{"formula": "Ag1 Cs1 O2", "sg": "C2/c", "xc": "LDA", "volume [Å³ per atom]": 22}
{"formula": "Ca3 Ga2 Mg6 Sr1", "sg": "R3m", "xc": "LDA", "volume [Å³ per atom]": 25}
{"formula": "Al2 Au1 Ni1 Ti2", "sg": "P6̄m2", "xc": "r2SCAN", "volume [Å³ per atom]": 15}
{"formula": "In1 Na1 S2", "sg": "I4̄2d", "xc": "HSEsol+SOC", "volume [Å³ per atom]": 26, "expt.": "In1 Na1 S2 (R-3m): volume = 20.76 Å³/atom (diffraction)"}